formula  space group  system  method  result  lab value
BiGa3O6  Cmc21  -  r2SCAN  total magnetic moment per atom 0.00 μB/atom  -
La2MoO5  Pnma  -  r2SCAN  total magnetic moment per atom 0.00 μB/atom  -
Sc3PdH4  P4/mmm  -  r2SCAN  bulk modulus K 107 GPa  -
Co5SiP2  P4/nmm  -  r2SCAN+rVV10  mass per unit volume 7.36 g/cm^3; energy relative to the most stable decomposition products 50 meV per atom; energy of cohesion 5.03 eV/atom; density of states at the Fermi level 0.42 per eV per atom  -
CuHgPCl  P21/c  -  r2SCAN+rVV10  formation energy from the elements -0.38 eV/atom  -
LiAlH4  P2/c  -  r2SCAN  mass per unit volume 1.25 g/cm^3; energy relative to the most stable decomposition products 10 meV per atom; energy of cohesion 2.64 eV/atom  LiAlH4 (P21/c): density 917 kg/m³ (298 K), cohesive energy 1472.7 kJ/mol (298 K)
Zn2SiO4  Fd-3m  -  HSE06  calculated energy band gap 4.58 eV  Zn2SiO4 (willemite, R-3): band gap 5.4 eV
HfZn  Pm-3m  (111) surface  r2SCAN  surface energy γ 2.10 J/m^2  -
Re4OsC  Pmm2  compare: mixture  PBEsol against the same mixture relaxed again  PBEsol energy relative to the mixture of competing phases 23 meV per atom  -
CoFe3In3O10  R3m  -  r2SCAN+U  calculated energy band gap 1.39 eV  -
Ba3Bi2O7  I4/mmm  -  r2SCAN  total magnetic moment per atom 0.00 μB/atom  -
Al5N4  I-4  -  r2SCAN  cell volume per atom 11.5 Å^3/atom  -
Ir4GaAl2  I4/mmm  (105) surface  r2SCAN  workfunction 4.84 eV  -
Sr2NiO4  Fd-3m  -  r2SCAN  cell volume per atom 15.2 Å^3/atom  -
Cu2AgIn3  Fmm2  -  r2SCAN  mass per unit volume 8.67 g/cm^3; energy relative to the most stable decomposition products 77 meV per atom; energy of cohesion 2.96 eV/atom; density of states at the Fermi level 0.29 per eV per atom  -
CmPS3  P21/m  -  HSE06+D3  formation energy from the elements -1.21 eV/atom  -
TaMoSe4  Pmmn  no spin  r2SCAN+rVV10  calculated energy band gap 0.00 eV  -
Zn3O2Te  P1  -  r2SCAN+rVV10  cell volume per atom 17.4 Å^3/atom  -
GeO2  P21/c  -  HSE06  calculated smallest direct band-gap energy E_g,dir 4.08 eV; mass per unit volume 6.33 g/cm^3; energy relative to the most stable decomposition products 29 meV per atom  GeO2 (rutile, P42/mnm): band gap 4.68 eV (10 K, optical absorption); GeO2 (tetragonal, P42/mnm): density 6.24 g/cm³
Bi2Cu2Se5  R-3m  -  HSE06+D3  total magnetic moment per atom 0.00 μB/atom  -
cryolite-type Na3CuF6  P21/c  -  r2SCAN  cell volume per atom 11.9 Å^3/atom  -
Ba4CuN3  C2/m  -  r2SCAN  formation energy from the elements -0.40 eV/atom  -
NiGa2Sb3  Pm  -  r2SCAN+rVV10  total magnetic moment per atom 0.00 μB/atom  -
Au2Sn2BO5(BO3)  P21  -  r2SCAN+rVV10  cell volume per atom 12.1 Å^3/atom  -